First-principles data

rock-salt SnTe (Fm-3m), (001) surface, 12.6 Å film by DFT (r2SCAN) (remark: doubtful: the k-points may have missed a band edge, or a crossing of bands) → calculated energy band gap 0.77 eV [expt.: bulk SnTe (NaCl type, Fm-3m): band gap 0.3 eV]
trigonal Mg2Zn2S3Se (P3m1, No. 156), (11-20) facet, 9.9 Å slab by optB88-vdW → calculated energy band gap 2.69 eV
Hg5S3Se2 (R3m), (11-20) surface, 6.4 Å film by DFT (PBEsol) → calculated energy band gap 1.03 eV
orthorhombic Zn4S3Se (Amm2, No. 38) by r²SCAN0 → calculated energy band gap 4.01 eV
orthorhombic ZnSb by HSE06@PBE (remark: doubtful: the step to a band edge, which was taken from another method's bands, may not hold here) → calculated energy band gap 0.53 eV [expt.: band gap 0.53 eV (orthorhombic Pbca)]
rhombohedral Sb2Te3 (R-3m), sheet, 1 layer by HSEsol → calculated energy band gap 1.02 eV [expt.: bulk Sb2Te3 (layered quintuple-layer structure, R-3m): band gap 0.2 eV (scanning tunneling spectroscopy)]
rhombohedral Mg3CdPb2O8 (R-3m, No. 166) by DFT (r2SCAN) → calculated energy band gap 0.18 eV
orthorhombic SiO2 (Pna2_1, No. 33), (100) facet, 5.1 Å slab by HSE06@PBE → calculated energy band gap 7.47 eV [expt.: bulk SiO2 (amorphous, fused silica): band gap 8.9 eV]
AgAl3, film with its surfaces parallel to the (010) planes, ~12 Å slab cut parallel to {110} of the cubic parent structure, with Ni occupying the outermost Ag sites by r²SCAN+rVV10 → calculated energy band gap 0.00 eV
Ta2O5 (Pmmn), (010) surface, 13.1 Å film by HSE06@PBE → calculated energy band gap 2.95 eV [expt.: bulk Ta2O5 (Amm2): band gap 4.0 eV (powder, diffuse reflectance)]
monoclinic SnGeSb4Te8 (P2/m, No. 10), ultrathin sheet, 1L nanosheet by rev-vdW-DF2 → calculated energy band gap 0.55 eV
rhombohedral Sb2Se3 (R-3m, No. 166), ultrathin sheet, 3-layer stack by revPBE → calculated energy band gap 0.18 eV [expt.: bulk Sb2Se3 (orthorhombic, (Sb2Se3)n ribbons along c, Pnma): band gap 1.29 eV (single crystal, 300 K, optical absorption)]
monoclinic Bi3SbTe6 (Cm, No. 8), ultrathin sheet, 1L nanosheet by GLLB-SC → calculated energy band gap 1.67 eV
wurtzite MgO (P63mc), (10-10) surface, 11.4 Å film by HSE06@PBE → calculated energy band gap 4.51 eV [expt.: bulk MgO (Fm-3m): band gap 7.8 eV]
Ge2SiN4 (P21/m), (010) surface, 7.6 Å film by HSE06@PBE → calculated energy band gap 2.10 eV
orthorhombic WMoTe4 (Pmma, No. 51) by HSE06@PBE → calculated energy band gap 1.15 eV
2H-ZnSe by HSE06+D3(BJ) → calculated energy band gap 2.58 eV [expt.: band gap 2.8 eV (wurtzite)]
monoclinic Pb2Ge2TeSe3 (Cm, No. 8) by GW (G0W0@PBE) → calculated energy band gap 0.44 eV
orthorhombic HgGeSe2 (Pmn2_1, No. 31), (100) facet, 9.8 Å slab by LAK (remark: doubtful) → calculated energy band gap 0.45 eV
hexagonal RbPb2AsBr2 (P-6m2, No. 187), (11-20) facet, 4.3 Å slab by optB88-vdW → calculated energy band gap 1.31 eV
Mo3WS8, sheet by hybrid DFT (HSE06) → calculated energy band gap 2.31 eV
GaNbO4 (C2/m), (100) surface, 11.9 Å film by HSE06@PBE → calculated energy band gap 5.31 eV
β-Sn3N4 by RPBE → calculated energy band gap 0.21 eV [expt.: Sn3N4 (γ, spinel, Fd-3m): band gap 1.55 eV]
monoclinic FeCo5 (P2/m, No. 10), (001) facet, 18.1 Å slab by DFT (PBEsol) → calculated energy band gap 0.00 eV